DFT results

compound; space group; functional; volume [Å³/atom]; experiment
CsNaY3O2F9; #38; r2SCAN+rVV10; 16; -
Nb3TiN4; #221; r2SCAN meta-GGA; 10; -
monoclinic NiLuO3; -; r2SCAN+U; 10; volume 10.31 Å³/atom (diffraction)
SnAu4; #166; vdW-DF-cx; 18; -
SF7B; #198; HSE06+D3; 15; SF7B (Pnma): volume 13.77 Å³/atom (diffraction)
WTa2TiSr2O12; #143; HSE06 hybrid DFT; 14; -
Sr3Pd; Pnma; r2SCAN meta-GGA; 39; -
BeAg2SiSe4; #82; revTPSS; 22; -
W3TiO8; #186; r2SCANh; 11; -
Cu11CoIn4S16; P-4; r2SCAN+rVV10; 19; -
Si2AsP; P-6m2; rev-vdW-DF2; 22; -
LaSiI; #164; r2SCAN meta-GGA; 32; -